Simulation summary

According to r2SCAN+rVV10, AgGaAl2Sb2Te2 (P-4m2) has an atomic volume of 29.6 A^3/atom.
As measured, LaO4Ta (Cmc21) has a volume of 13.61 Å³/atom (diffraction). At the DFT (r2SCAN) level, orthorhombic LaO4Ta shows an atomic volume of 13.7 A^3/atom.
At the r2SCAN+rVV10 level, HgZnSiSe4 (I-4) shows an atomic volume of 25.4 A^3/atom.
At the r2SCAN+U level, Ba3WO6 (P21/c) shows an atomic volume of 16.3 A^3/atom.
At the r2SCAN+rVV10 level, Sb2SeSr4 (Cc, no. 9) shows an atomic volume of 33.5 A^3/atom.
According to r2SCAN+U, Mg3O6W (P2_1/c, no. 14) has an atomic volume of 10.2 A^3/atom.
According to DFT (r2SCAN), CsNaFe4As4 (P4/mmm) has an atomic volume of 21.8 A^3/atom.
According to r2SCAN+rVV10, ordered Sb2Te0.5Se2.5 (R-3m, no. 166) has an atomic volume of 28.1 A^3/atom.
At the r2SCAN+rVV10 level, PtSnTe (Pca2_1, no. 29) shows an atomic volume of 23.1 A^3/atom.
At the r2SCAN+rVV10 level, BrInMoTe2 (Pca2_1, no. 29) shows an atomic volume of 28.8 A^3/atom.
At the DFT (r2SCAN) level, Cs2GaORbS2 (P2_1/c, no. 14) shows an atomic volume of 30.2 A^3/atom.
At the DFT (r2SCAN) level, LiYMgWN4 (I-4) shows an atomic volume of 12.6 A^3/atom.